Calculated properties

NiCoFeMn in I-4m2, No. 119 | GGA-PBEsol | unit-cell edge length a 3.461 Å | cell parameter along the c axis 6.913 Å | volumetric mass density 9.162 g/cm3 | average distance from each atom to its closest neighbor 2.446 Å | minimum first-shell distance around Mn 2.446 Å | longest Mn bond length in the first coordination shell 2.447 Å
CCl3F3Si in C2/m, No. 12 | HSE06+D3 | unit-cell edge length a 11.88 Å | unit cell dimension b 9.352 Å | cell parameter along the c axis 6.339 Å | volumetric mass density 1.921 g/cm3 | average distance from each atom to its closest neighbor 1.669 Å | β (conventional cell) 92.19 degrees; vs expt.: a = 11.644, b = 9.383, c = 6.227 Å (single crystal, single-crystal X-ray diffraction, on the paper's own axes)
LaCa2SbO6 in P21/c, No. 14 | r²SCAN | unit-cell edge length a 5.680 Å | unit cell dimension b 5.985 Å | cell parameter along the c axis 9.998 Å | volumetric mass density 5.169 g/cm3 | average distance from each atom to its closest neighbor 2.101 Å | β (conventional cell) 124.3 degrees
Ni2BC in Pm, No. 6 | r²SCAN | unit-cell edge length a 3.283 Å | unit cell dimension b 2.756 Å | cell parameter along the c axis 3.889 Å | volumetric mass density 7.294 g/cm3 | average distance from each atom to its closest neighbor 1.802 Å
Ni3Co in P-6m2, No. 187, +1% biaxial strain in the (0001) plane | r²SCAN | unit-cell edge length a 2.485 Å | cell parameter along the c axis 8.023 Å | volumetric mass density 9.097 g/cm3 | average distance from each atom to its closest neighbor 2.460 Å | minimum first-shell distance around Ni 2.455 Å | longest Ni bond length in the first coordination shell 2.485 Å
TiSn2Pt2Se10 in C2/m, at 3 GPa | r2SCAN+D3(BJ) | unit-cell edge length a 32.18 Å | unit cell dimension b 3.707 Å | cell parameter along the c axis 5.530 Å | volumetric mass density 7.375 g/cm3 | average distance from each atom to its closest neighbor 2.543 Å | minimum first-shell distance around Ti 2.569 Å
C4Si in R3m, -2.4% uniaxial strain along [0001] | r²SCAN | unit-cell edge length a 2.776 Å | cell parameter along the c axis 33.42 Å | volumetric mass density 3.400 g/cm3 | average distance from each atom to its closest neighbor 1.592 Å | minimum first-shell distance around Si 1.753 Å | longest Si bond length in the first coordination shell 1.845 Å
Pt2NbSSe5 in P3m1, No. 156, at 3 GPa | r2SCAN+D3(BJ) | unit-cell edge length a 3.601 Å | cell parameter along the c axis 15.99 Å | volumetric mass density 8.417 g/cm3 | average distance from each atom to its closest neighbor 2.506 Å | minimum first-shell distance around S 2.405 Å | longest S bond length in the first coordination shell 2.405 Å